{"formula": "cotunnite-type calcium hydride", "sg": "#62", "expt.": "formation enthalpy -46.6 kcal/mol, or -0.674 eV/atom (orthorhombic)", "xc": "r²SCAN", "formation energy [eV/atom]": -0.67}
{"formula": "Sb2O3", "sg": "Pnma", "expt.": "Sb2O3 (phase not stated): formation enthalpy -708.8 kJ/mol (298 K)", "xc": "r2SCAN+rVV10", "formation energy [eV/atom]": -1.43}
{"formula": "MS2-lithium monoboride", "xc": "r2SCAN+rVV10", "formation energy [eV/atom]": -0.18}
{"formula": "Hg(ClO2)Br", "sg": "P1", "xc": "r²SCAN", "formation energy [eV/atom]": -0.10}
{"formula": "barium cadmium phosphide (Ba₂Cd₂P)", "sg": "#166", "xc": "r²SCAN", "formation energy [eV/atom]": -0.73}
{"formula": "Th4In3", "sg": "I-43d", "xc": "r²SCAN", "formation energy [eV/atom]": -0.22}
{"formula": "intermetallic MgPd₄InAl", "sg": "#123", "xc": "r²SCAN", "formation energy [eV/atom]": -0.64}
{"formula": "strontium tin arsenide (SrSn₂As₂)", "sg": "#166", "xc": "r2SCAN+rVV10", "formation energy [eV/atom]": -0.66}
{"formula": "1T-tantalum carbosulfide", "xc": "r²SCAN", "formation energy [eV/atom]": -1.06}
{"formula": "Cs2RbKCl4", "sg": "P4/mmm", "xc": "r2SCAN+rVV10", "formation energy [eV/atom]": -2.28}
{"formula": "Heusler Pd2TiAl", "sg": "Fm-3m", "xc": "r²SCAN", "formation energy [eV/atom]": -0.77}
{"formula": "ScAl₃(BO₃)₄", "sg": "#155", "xc": "r²SCAN", "formation energy [eV/atom]": -3.03}
{"formula": "calcium iridium silicide (CaIrSi₂)", "sg": "#63", "xc": "r²SCAN", "formation energy [eV/atom]": -0.80}
{"formula": "Li₂Be₂SiTe₅", "sg": "#5", "xc": "r²SCAN", "formation energy [eV/atom]": -0.55}
{"formula": "lanthanum oxysulfide (La₂O₂S)", "sg": "#38", "expt.": "La2O2S (P-3m1): formation enthalpy -1724 kJ/mol (powder, average of compiled experimental values)", "xc": "r²SCAN", "formation energy [eV/atom]": -3.36}
{"formula": "platinum aluminum boride (Pt₅Al₂B)", "sg": "#121", "xc": "r²SCAN", "formation energy [eV/atom]": -0.66}
{"formula": "intermetallic LiGa₂", "sg": "#216", "xc": "r²SCAN", "formation energy [eV/atom]": -0.23}
{"formula": "AuSb4", "sg": "R-3m", "xc": "r²SCAN", "formation energy [eV/atom]": 0.00}
{"formula": "BaSr2TiO5", "sg": "P4/mmm", "xc": "r²SCAN", "formation energy [eV/atom]": -3.20}
{"formula": "SrPdH3", "sg": "Pm-3m", "xc": "r²SCAN", "formation energy [eV/atom]": -0.58}
{"formula": "mercury gallium fluoride (HgGaF₄)", "sg": "#14", "xc": "r²SCAN", "formation energy [eV/atom]": -2.37}
{"formula": "intermetallic LaAl", "sg": "#63", "xc": "GGA-PBE", "formation energy [eV/atom]": -0.41}
{"formula": "Zn₇BeSi₄O₁₆", "sg": "#3", "xc": "r²SCAN", "formation energy [eV/atom]": -2.32}
{"formula": "Ra₂SbTe₂F₃", "sg": "#39", "xc": "rev-vdW-DF2", "formation energy [eV/atom]": -2.42}
{"formula": "Na2AgBi", "sg": "Cmcm", "xc": "r2SCAN+rVV10", "formation energy [eV/atom]": -0.34}
{"formula": "YCoBC", "sg": "P4/nmm", "xc": "r²SCAN", "formation energy [eV/atom]": -0.44}
{"formula": "strontium bismuth iodide (SrBiI)", "sg": "#139", "xc": "GGA-PBEsol", "formation energy [eV/atom]": -1.20}
{"formula": "niobium vanadium oxide (NbVO₅)", "sg": "#11", "xc": "r2SCAN+rVV10", "formation energy [eV/atom]": -2.67}
{"formula": "intermetallic NaLiTl", "sg": "#63", "xc": "r²SCAN", "formation energy [eV/atom]": -0.17}
{"formula": "AcGaAlH", "sg": "P3m1", "xc": "r²SCAN", "formation energy [eV/atom]": -0.54}
{"formula": "titanium tungsten sulfide (TiWS₅)", "sg": "#31", "xc": "r2SCAN+rVV10", "formation energy [eV/atom]": -1.03}
{"formula": "Sc2TeO6", "sg": "P-31m", "xc": "HSE06", "formation energy [eV/atom]": -2.42}